CaAgSn (space group P-6m2) by r²SCAN => ΔE$_f$ -0.6 eV per atom
Ti$_2$AlGe$_3$ (space group Amm2) by r2SCAN+rVV10, from the optical spectrum => free-carrier plasma frequency ω$_p$ 3.20 eV
MnAu$_8$ (space group I4/mmm) by r2SCAN+rVV10 => highest magnetic moment on any atom 4.35 μB, magnetization 0.00 T, magnitude of the spin polarization at the Fermi level 0.00 %, energy of the lowest non-ferromagnetic order relative to the ferromagnetic state -22 meV per magnetic atom
Sc$_2$(SeO$_3$)$_2$(SeO$_4$) (space group P2$_1$/c) by r2SCANh => V/N 15 Å³/atom; vs experiment: volume = 14.50 Å³/atom (298 K, diffraction)
Tm2CO (space group C2/c) by HSE (remark: 4f levels left out) => calculated E$_g$^dir 0.13 eV
CaAl$_2$O$_4$ (space group P6$_3$22) by HSE => net magnetic moment μ 0.0 Bohr magnetons per atom
GaAl$_2$N$_3$ (space group Cmc2$_1$), temperature: 300 by Boltzmann equation in r2SCAN => directionally averaged lattice contribution to the thermal conductivity at 300 K (DFT, r2SCAN) 111.9 W/m-K, 300 K lattice thermal conductivity (LTC) in the lowest-κ direction from r2SCAN Boltzmann transport calculations 108.27 W/m-K, lattice thermal conductivity anisotropy ratio κ$_{max}$/κ$_{min}$ at 300 K (BTE, r2SCAN) 1.08, average phonon linewidth-to-frequency ratio at 300 K from the Boltzmann transport equation with r2SCAN 0.28 %, off-diagonal share of the lattice thermal conductivity at 300 K from r2SCAN Boltzmann transport 0.18 %
Ru3Rh7 (space group C2/m) by r²SCAN => V/N 14 Å³/atom
ZnCN$_2$ (space group I-42d) by a fit to the RPA's screening (on r2SCAN's bands) => inverse screening length 1.34 Å⁻¹
Hf$_2$CuGe$_4$ (space group Cmcm), (150) slab by r2SCAN+rVV10 => work function Φ 4.6 eV
HfBeSi (space group P6$_3$/mmc) by r2SCAN+rVV10 => ΔE$_f$ -0.7 eV per atom
SrCaCrNbO$_6$ (space group Pc) by r2SCAN+U => r2SCAN+U BTE phonon MFP at 50% thermal conductivity accumulation at 600 K 18.7 nm, relative weight of four-phonon processes in the scattering of heat-conducting phonons at 600 K (r2SCAN+U Boltzmann transport) 16.2 %
HgCdTeSe (space group R3m), temperature: 300 by Boltzmann equation in the hybrid HSE06 (remark: k-mesh untested) => direction-averaged lattice thermal conductivity κ$_{lat}$ at 300 K from the HSE06 phonon BTE 1.91 W/m-K, min. principal κ$_L$ (300 K, BTE, HSE06) 1.70 W/m-K, ratio of maximum to minimum directional lattice thermal conductivity at 300 K from the Boltzmann transport equation with HSE06 1.19
Ti2VC3 (space group Immm) by isotropic Eliashberg theory in r2SCAN => superconducting critical temperature T$_c$ from the isotropic Eliashberg equations 4.0 K
chalcopyrite MgGeP$_2$ by r2SCAN+rVV10 => modulus of rigidity 34 GPa, Young's modulus (Y) 89 GPa
zircon-type ZrSiO$_4$ by r2SCANh => calculated energy gap 6.2 eV; vs experiment: band gap = 6.5 eV (body-centred tetragonal, approximate)
LaHg$_2$Te (space group Cmcm) by r2SCAN+rVV10, with independent particles => film extinction coefficient at 365 nm 2.48, film refractive index at 365 nm 2.59
HfSnO$_4$ (space group P2/c), neutral oxygen vacancy by r2SCAN with the RPA's correction => vacancy formation energy for the most electronegative species with RPA correction 5.12 eV
LaMnSbO$_6$ (space group P312) by r²SCAN => ΔE$_f$ -2.4 eV per atom
SrNdCrO$_4$ (space group I4mm), (100) slab by r²SCAN => surface energy σ 1.4 J m-2
spinel CdCr$_2$Se$_4$ by r2SCAN with the gap of HSE06, with independent particles => film extinction coefficient at 365 nm 1.38, film refractive index at 365 nm 3.21
Ba$_3$Ta$_2$O$_8$ (space group R-3m), gap: HSE06, wavelength: 420, thickness: 500 by r2SCAN with independent particles and HSE06's gap, at long wavelengths => zero-frequency IPA refractive index n(0) 1.878, static birefringence Δn (IPA) 0.020
Zr3O3N2 (space group Cmcm) by r2SCAN+rVV10 => calculated energy gap 3.3 eV
orthorhombic NaTaO$_3$ (space group Pnma) by PBE0, of the electrons alone, at long wavelengths => birefringence magnitude 0.011, RI 2.085